Calculated properties

HSE03 run on 1T-hafnium disulphide, biaxial ε∥ = -1%, (0001) plane finished: calculated VBM–CBM gap = 1.35 eV; vs experiment: unstrained HfS2 (P-3m1): band gap = 2.02 eV (300 K, transmittance and thermoreflectance)